Computed values

Compound, Symmetry, System, Theory, Heat of formation [eV/atom], measured
B13O6S9, P321, -, r²SCAN+rVV10, -1.20, -
orthorhombic RuIrSe4, Pnma, -, r2SCAN meta-GGA, -0.46, -
cubic NiSi2, Fm-3m, -, r2SCAN meta-GGA, -0.35, "formation enthalpy = -94.2 kJ/mol, or -0.325 eV/atom (298 K)"
1T-GeS2, P-3m1, -, r²SCAN+rVV10, -0.29, "GeS2 (P21/c): formation enthalpy = -125 kJ/mol (at 298 K, by fluorine bomb calorimetry)"
Ti2VGa, Cmcm, -, DFT (PBEsol), -0.29, -
monoclinic YRhOsS5, C2/m, -, r²SCAN+rVV10, -0.98, -
orthorhombic CsNdHgTe3, Cmcm, -, r²SCAN+rVV10, -1.21, -
monoclinic Ag3Sn6As, P21/m, -, r2SCAN meta-GGA, 0.04, -
monoclinic Sn3VO5, P21/c, -, r²SCAN+U+rVV10, -1.82, -
Sr12Co4MnGa6RhAs6O18, C222, -, DFT (PBEsol), -1.96, -
rhombohedral MgBeTe2, R3m, -, r²SCAN+rVV10, -0.65, -
CuIrO4, Cmmm, -, r2SCAN meta-GGA, -0.74, -
tetragonal Pa2ZnSi2, P4/mbm, -, r2SCAN meta-GGA, -0.39, -
tetragonal Y2NF3, P42/mcm, -, r2SCAN meta-GGA, -3.57, -
Ba2ZnO3, Cmcm, no spin, r2SCAN meta-GGA, -2.40, -
rhombohedral Co12Ni, R-3, -, r2SCAN meta-GGA, 0.01, -